Computed values

crystal; space group; system; method; remark; result; experimental value
WZ aluminum arsenide; -; -; DFT (PBE); -; "D_calc 3.594 g/cm^3; mean nearest-neighbor separation 2.480 angstrom; a 4.045 angstrom; lattice constant c 6.647 angstrom; avg. NN distance at the Al site (4 neighbors) 2.482 angstrom"; AlAs (zincblende, F-43m): density 3.7 g/cm³ (298 K)
HfMoN2; P-3m1; -; DFT (LDA); doubtful: it includes the strain energy of another functional's geometry; ΔEf -1.3 eV per atom; -
cubic strontium titanium oxide; -; -1% [001] uniaxial strain; LAK; -; atomic volume 12 A^3/atom; unstrained SrTiO3 (Pm-3m): volume 11.91 Å³/atom (diffraction)
LaTi₂BiO₆ (lanthanum titanium bismuth oxide); R32; -; DFT (LDA); -; theoretical VBM–CBM gap 0.0 eV; -
NaNbS₂ (sodium niobium sulfide); P6₃/mmc; +3% (112̄0) biaxial strain; DFT (PBEsol); -; atomic volume 18 A^3/atom; unstrained NaNbS2 (P63/mmc): volume 17.81 Å³/atom (diffraction)
ordered Mg₀.₇₅Zn₀.₂₅O; Pm3̄m; under 20 GPa pressure; DFT (r2SCAN); -; atomic volume 9 A^3/atom; -
Ga4AlBN6; P3m1; -; PET-MAD-S 1.6 (machine-learned potential); without LO-TO splitting; highest optical phonon frequency at Γ 1122 cm^-1; -
ordered HfSn₀.₅Ge₀.₅O₄; Immm; -; SevenNet-l3i5+D3(BJ) (machine-learned potential); -; atomic volume 12 A^3/atom; -
CsCl-type GaIr; Pm3̄m; -; BLYP; -; ΔEf -0.3 eV per atom; formation enthalpy -86.6 kJ/mol (298 K, direct synthesis calorimetry)
GaAl4As5; Imm2; +1% uniaxial strain along [001]; DFT (LDA); without LO-TO splitting; highest optical phonon frequency at Γ 366 cm^-1; -
Ba₃TaTi₂O₉ (barium tantalum titanium oxide); P4/mmm; -; DFT (PBE); doubtful; maximum spin magnetic moment on a single atom 0.241 μ_B; -
lanthanum(III) oxide (La₂O₃); P6/mmm; +2% (0001) biaxial strain; MACE-MPA-0 (machine-learned potential); -; "strain energy per atom 9.382 meV per atom; ⟨σ∥⟩ (tension positive) 3.216 GPa"; -
SnReSe₄ (tin rhenium selenide); P3m1; under 1.5 GPa pressure; rev-vdW-DF2; -; atomic volume 23 A^3/atom; -
ordered W₀.₅Mo₀.₅S₂; -; sheet; DFT (PBEsol); -; "a 3.143 angstrom; b-axis length 5.654 angstrom; mean nearest-neighbor separation 2.402 angstrom; z_max − z_min of the atomic positions 3.462 angstrom"; -
gamma-triphosphorus pentanitride; -; -2.4% (001) biaxial strain; DFT (LDA); -; atomic volume 9 A^3/atom; unstrained P3N5 (Imm2): volume 9.25 Å³/atom (diffraction)
IrPt₂Ni₂Si₄ (iridium platinum nickel silicide); P3m1; -; DFT (PBEsol); -; DOS near EF (about ±0.2 eV) 0.437 states/eV per atom; -
LiFeP2O7; P21; -; PBE+U; -; "a 4.903 angstrom; b-axis length 8.229 angstrom; lattice constant c 7.021 angstrom; conventional unit-cell parameter β 108.6 degrees"; a = 4.809, b = 8.057, c = 6.928 Å (neutron powder diffraction, on the paper's own axes)
zinc-blende CdSe; F-43m; -; Stillinger-Weber (force field); -; bulk elastic modulus 54 GPa; CdSe (wurtzite, P63mc): bulk modulus 53 GPa
AlB₅As₆; P6̄m2; -; PBE+D3(BJ); -; "D_calc 3.835 g/cm^3; mean nearest-neighbor separation 2.035 angstrom; a 3.525 angstrom; lattice constant c 21.36 angstrom; avg. NN distance at the As site (3 neighbors) 2.035 angstrom"; -
intermetallic Co₂Pd; P3̄m1; -1% (0001) biaxial strain; DFT (PBEsol); -; "a 2.562 angstrom; lattice constant c 6.245 angstrom; D_calc 10.49 g/cm^3; mean nearest-neighbor separation 2.449 angstrom; minimum distance from Pd to its nearest neighbors 2.562 angstrom; maximum first-shell bond length around palladium 2.637 angstrom"; -
wurtzite InN; P63mc; +1% biaxial strain in the (11-20) plane, other dimensions held; SevenNet-l3i5+D3(BJ) (machine-learned potential); -; "strain energy per atom 2.881 meV per atom; ⟨σ∥⟩ (tension positive) 2.866 GPa"; -
TlPbBr3; Pm-3m; -; MACE-MPA-0 (machine-learned potential); -; "G_VRH 5.97 GPa; Young's modulus (Voigt–Reuss–Hill average) 16.36 GPa; elastic tensor component C11 48.28 GPa; elastic tensor component C12 7.44 GPa; elastic tensor component C44 1.73 GPa; Poisson's ratio (Voigt–Reuss–Hill average) 0.370"; -
ordered GaP₀.₅As₀.₅; Pmn2₁; -; DFT (PBEsol); -; "polycrystalline P-wave velocity 5.436 km/s; polycrystalline transverse sound velocity 3.174 km/s; Debye temperature (elastic) 377.9 K"; -
GeSc₂Se₂Te₂; I4̄m2; +1% (001) biaxial strain; mBJ; -; theoretical minimum direct band gap 0.983 eV; -
TiCu; P-6m2; -; DFT (PBEsol); -; "a 2.655 angstrom; lattice constant c 4.527 angstrom; D_calc 6.695 g/cm^3; mean nearest-neighbor separation 2.655 angstrom; minimum distance from Cu to its nearest neighbors 2.655 angstrom; maximum first-shell bond length around copper 2.734 angstrom"; TiCu (amorphous): density 6.25 g/cm³
CeBiSe2Cl2; P4mm; -; PBE+D3(BJ); -; net spin moment 0.2 Bohr magnetons per atom; -
SrTlVF₆ (strontium thallium vanadium fluoride); P3̄1c; -; PBE+U; -; ΔEf -3.3 eV per atom; -
cadmium metastannate (CdSnO₃); R32; -; RPBE; -; theoretical VBM–CBM gap 0.6 eV; CdSnO3 (perovskite): band gap 3.0 eV
ordered Sn₀.₁₂₅Ge₀.₈₇₅Se; Cm; +2.4% biaxial strain in (001), no Poisson relaxation; rVV10; -; theoretical minimum direct band gap 0.938 eV; -
Pb₂SnTiO₆ (lead tin titanium oxide); P4/mmm; -; SevenNet-l3i5 (machine-learned potential); -; atomic volume 13 A^3/atom; -
zincblende zinc(II) sulfide; F4̄3m; +1.5% shear, axes [001] and [110]; PET-MAD-S 1.6 (machine-learned potential); without LO-TO splitting; highest optical phonon frequency at Γ 279 cm^-1; unstrained ZnS (F-43m): highest zone-centre phonon 277 cm⁻¹ (Raman scattering at room temperature)
RuCuAl2; Cmme; +2.4% uniaxial strain along [100]; DFT (r2SCAN); -; "DOS near EF (about ±0.2 eV) 0.493 states/eV per atom; strain energy per atom 7.348 meV per atom; tension-positive uniaxial stress 7.108 GPa"; -